Computed values

When Ca5Au4Ga [P4/mmm] (on the lattice of Ca5Au4Mg) is calculated with PBEsol (remark: doubtful), the electronic density of states near the Fermi level (within about 0.2 eV) is 0.708 states/eV per atom. We ran LDA on niccolite (nickel arsenide) and found that its mean atomic volume is 14 Å³/atom. In the lab, it shows a volume of 14.07 Å³/atom (diffraction). We ran PBEsol on ordered Hf₁.₅Ti₀.₅CS [P3̄m1] (P-3m1 order with 20% unlike pairs) and found that its mean atomic volume is 14 Å³/atom. We ran r2SCAN on Ta₃HfO₈ (tantalum hafnium oxide) [Cmmm] and found that its energy relative to the ordered I4/mmm structure is 0.011 meV per atom. When intermetallic Hf₅In₃ [Cmmm] is calculated with PET-OMAD-S (machine-learned potential), the VRH shear modulus G is 43.92 GPa, the Hill-averaged Young's modulus is 114.3 GPa, the ν (Hill average) is 0.301, the longitudinal acoustic velocity (polycrystalline average) is 3.561 km s⁻¹, the isotropic aggregate V_S is 1.899 km s⁻¹ and the Θ_D (elastic) is 228.6 K. When CsRbReO₄ (cesium rubidium rhenium oxide) [I4̄] is calculated with WC (remark: doubtful: it includes the strain energy of another functional's geometry), the formation energy from the elements is -1.7 eV atom⁻¹. When Co₅Al₄Ge (cobalt aluminum germanide) [P4/mmm] (spins ferromagnetic) is calculated with r2SCAN, the net spin moment is 0.2 μB per atom. When Ge3Si4C3 [R3m] is calculated with r2SCAN, the electronic density of states near the Fermi level (within about 0.2 eV) is 0.126 states/eV per atom. We ran r2SCAN on Sc₅P₄S [I4/mmm] and found that its lattice parameter a is 3.746 angstrom, its c-axis lattice parameter is 26.48 angstrom, its density ρ is 3.404 g/cm^3, its mean nearest-neighbour (NN) spacing is 2.618 angstrom, its minimum first-shell distance around Sc is 2.603 angstrom and its longest Sc–neighbour distance in the first coordination sphere is 2.692 angstrom. We ran HSE06 on InGa₃Al₃Sb₇ (indium gallium aluminum antimonide) [R3m] and found that its calculated lowest direct band-gap energy E_dir is 0.725 eV. When Hf2SnV2Se10 [P-3m1] is calculated with HSEsol, the net spin moment is 0.1 μB per atom. When ordered ScHf₀.₅Zr₁.₅Al₃ [P1] is calculated with HSE06 (remark: doubtful: it includes the strain energy of another functional's geometry), the formation energy from the elements is -0.5 eV atom⁻¹. We ran PBEsol on RhNi4 [I4/mmm] (+2% biaxial strain in the (001) plane, other dimensions held) (remark: doubtful: differences from other cells or methods may come from unequal k-meshes, smearings or other settings) and found that its magnetocrystalline anisotropy K per atom (K > 0 for an easy axis) is 0.030 meV per atom and its volumetric magnetocrystalline anisotropy K_mc (positive for easy axis, negative for easy plane) is 0.409 MJ/m³. We ran WC on TiMnPtIn [F-43m] (remark: doubtful) and found that its electronic density of states near the Fermi level (within about 0.2 eV) is 1.340 states/eV per atom, its average v_F is 2.209 10⁵ m/s, its spin polarization near E_F is -56.20 % and its max. atomic spin moment m_s is 3.128 μ_B. We ran r2SCAN on CoFeAs [P4/nmm] and found that its density ρ is 8.347 g/cm^3, its mean nearest-neighbour (NN) spacing is 2.336 angstrom, its lattice parameter a is 3.592 angstrom, its c-axis lattice parameter is 5.848 angstrom and its average distance from the Fe site to its 9 nearest neighbors is 2.614 angstrom. We ran PBEsol on ordered HgSe₀.₇₅S₀.₂₅ [P4̄3m] and found that its bulk elastic modulus is 54 GPa. We ran HSE06 on BaZn₂As₂ (barium zinc arsenide) [P3̄m1] (+1% biaxial strain in the (0001) plane) and found that its calculated bandgap is 0.5 eV. As measured, unstrained BaZn2As2 (tetragonal ThCr2Si2-type (beta), I4/mmm) has a band gap of 0.23 eV (ceramic, four-probe dc conductivity). When intermetallic LaY₃Ag₂ [P4/mmm] (+3.6% uniaxial strain along [110]) is calculated with HSE06, the calculated bandgap is 0.0 eV. When Mn₂CrGeS₆ [R3] is calculated with SevenNet-0 (machine-learned potential), the formation energy from the elements is -0.5 eV atom⁻¹. When ordered NiWSi₁.₅Ge₀.₅ [P4mm] is calculated with HSE06, the electronic density of states near the Fermi level (within about 0.2 eV) is 0.544 states/eV per atom. When CaLa₂RhO₆ (calcium lanthanum rhodium oxide) [R3̄] (-2.25% biaxial strain in the (0001) plane) is calculated with r2SCAN, the net spin moment is 0.1 μB per atom. We ran r2SCAN on intermetallic Ti₆W₅Al [Immm] (+1.5% uniaxial strain along [100]) and found that its mean atomic volume is 16 Å³/atom. When Y2MnNi4P3 [P-4m2] is calculated with MACE-MPA-0 (machine-learned potential), the mean atomic volume is 15 Å³/atom. We ran PBEsol on intermetallic Y₃Co₂Pb₃ [C2/m] and found that its electronic density of states near the Fermi level (within about 0.2 eV) is 0.701 states/eV per atom.